Calculated properties

Compound & Symmetry & Case & Method & Remark & Result & experimental value \\
\hline
monoclinic indium silver oxide InAg$_{7}$O$_{4}$ & C2/m & - & PBE & - & density of states within about 0.4 eV of the Fermi level 0.072 states/eV per atom & - \\
monoclinic vanadium molybdenum telluride VMoTe$_{4}$ & P2/m & - & PBEsol & - & density 7.314 g/cm³; mean distance to the nearest neighbour 2.677 Å; lattice constant a 6.060 Å; lattice constant b 3.493 Å; lattice constant c 7.051 Å; β of the conventional cell 90.12 ° & - \\
LiInCl4 & R-3m & - & PBE & - & lowest optical phonon at the zone centre (negative if imaginary) -87.25 cm⁻¹ & - \\
hexagonal tin germanide SnGe & P6$_{3}$/mmc & - & rev-vdW-DF2 & doubtful: it relaxed to a cell whose proportions differ from the given one's by over 8% & longitudinal speed of sound in a polycrystal 3.318 km/s; transverse speed of sound in a polycrystal 1.515 km/s; elastic Debye temperature 172.5 K & - \\
Re1 S2 Te2 V1 & No. 6 & - & PBE+D3(BJ) & - & density 7.636 g/cm³; mean distance to the nearest neighbour 2.458 Å; lattice constant a 5.876 Å; lattice constant b 3.161 Å; lattice constant c 13.06 Å; β of the conventional cell 94.31 ° & - \\
tetragonal Zn-Zr compound ZnZr$_{2}$ & I4/mmm & - & LDA & - & density 7.265 g/cm³; mean distance to the nearest neighbour 2.885 Å; lattice constant a 3.020 Å; lattice constant c 12.42 Å; mean distance from the Zn site to its 12 nearest neighbours 2.930 Å & a = 3.3, c = 11.26 Å (MoSi2 type) \\
2H-zinc selenide & - & - & GW (G₀W₀@PBE) & - & calculated smallest direct gap 2.414 eV & band gap 2.8 eV (wurtzite, 0 K, direct) \\
cubic Sr-Bi compound Sr$_{4}$Bi$_{3}$ & I-43d & uniaxial strain ∥ [111]: +2.4% & PBEsol & - & lattice constant a 10.07 Å; density 6.364 g/cm³; mean distance to the nearest neighbour 3.365 Å; shortest distance from Sr to its first shell of neighbours 3.363 Å; longest distance from Sr to its first shell of neighbours 3.862 Å; mean transverse strain -0.789 % & unstrained Sr4Bi3 (I-43d): a = 10.101 Å (diffraction) \\
rhombohedral strontium magnesium sulfide SrMgS$_{2}$ & R-3m & - & PBE & - & lowest optical phonon at the zone centre (negative if imaginary) 128.7 cm⁻¹; mean electronic relative permittivity 5.188; long-wavelength refractive index (mean over directions) 2.278; birefringence (extraordinary less ordinary index) 0.020 & - \\
hexagonal MoTaS$_{3}$Se & P-6m2 & in the MoReS$_{3}$Se lattice & SCAN & doubtful: the average over energy may be far from the value at the Fermi level itself, and can even change the other way & density of states within about 0.4 eV of the Fermi level 0.294 states/eV per atom & - \\
Cu1 Mg1 O2 & No. 99 & - & rev-vdW-DF2 & - & energy of formation -1.56 eV per atom & - \\
ScInAl2S6 & R3 & - & PBEsol & - & elastic constant C13 61.04 GPa; elastic constant C33 145.9 GPa; elastic constant C44 39.40 GPa; Poisson's ratio (Hill average) 0.311; longitudinal speed of sound in a polycrystal 6.393 km/s; transverse speed of sound in a polycrystal 3.345 km/s & - \\